Computed values

- V3W2Al in No. 123: r2SCAN meta-GGA phonon-limited resistivity at 300 K 39.7 μΩ cm
- TiGaAl in P4/nmm: DFT (PBEsol) phonon-limited resistivity at 300 K 30.0 μΩ cm
- MoPt4 in No. 87: DFT (PBEsol) phonon-limited resistivity at 300 K 23.5 μΩ cm
- MnP-type WP, ε_[100] = +2%, uniaxial: r2SCAN meta-GGA phonon-limited resistivity at 300 K 42.2 μΩ cm; vs experiment: unstrained WP (orthorhombic MnP-type (B31), Pnma): resistivity = 40 μΩ cm (single crystal, 295 K, four-probe resistivity)
- HfSe in No. 194: DFT (PBEsol) phonon-limited resistivity at 300 K 24.4 μΩ cm
- SrAlSi in Cmcm: r2SCAN meta-GGA phonon-limited resistivity at 300 K 30.7 μΩ cm
- rutile-type RuO2: DFT (PBEsol) phonon-limited resistivity at 300 K 39.1 μΩ cm; vs experiment: resistivity = 35 μΩ cm (rutile, 300 K)
- Zr2PtSi2 in No. 71: DFT (PBEsol) phonon-limited resistivity at 300 K 22.3 μΩ cm
- TiNbMg in No. 44: DFT (PBEsol) phonon-limited resistivity at 300 K 26.2 μΩ cm
- Y2ZnNiB2N2 in No. 115: r2SCAN meta-GGA phonon-limited resistivity at 300 K 21.3 μΩ cm
- CaPdAgGa in R3m: r2SCAN meta-GGA phonon-limited resistivity at 300 K 17.9 μΩ cm
- SrMgSi4 in No. 191: DFT (PBEsol) phonon-limited resistivity at 300 K 20.8 μΩ cm
- PtAl4 in No. 166: r2SCAN meta-GGA phonon-limited resistivity at 300 K 7.2 μΩ cm
- Ti4RuCu in No. 123, using the Ti4RuAg cell parameters: DFT (PBEsol) phonon-limited resistivity at 300 K 21.2 μΩ cm
- YIrCoSi2 in No. 119: DFT (PBEsol) phonon-limited resistivity at 300 K 18.4 μΩ cm
- RuAl in P4/mmm: DFT (PBEsol) phonon-limited resistivity at 300 K 6.6 μΩ cm; vs experiment: RuAl (Pm-3m): resistivity = 14.3 μΩ cm (polycrystal, 300 K, van der Pauw)
- ZrAuLi2 in No. 25: DFT (PBEsol) phonon-limited resistivity at 300 K 46.7 μΩ cm
- RhPd in No. 156: DFT (PBEsol) phonon-limited resistivity at 300 K 12.3 μΩ cm
- TaNb2V2N5 in No. 156: DFT (PBEsol) (remark: doubtful) phonon-limited resistivity at 300 K 32.3 μΩ cm
- LaLuPS in No. 160: DFT (PBEsol) phonon-limited resistivity at 300 K 14.8 μΩ cm
- ScRh2Ag in No. 123: DFT (PBEsol) phonon-limited resistivity at 300 K 26.1 μΩ cm
- Ti3Ag2Ga in No. 123: DFT (PBEsol) phonon-limited resistivity at 300 K 26.2 μΩ cm
- Sr2AgMg in No. 38, using the Sr2AgZn cell parameters: DFT (PBEsol) phonon-limited resistivity at 300 K 19.9 μΩ cm
- V4C3 in No. 12: r2SCAN meta-GGA phonon-limited resistivity at 300 K 25.1 μΩ cm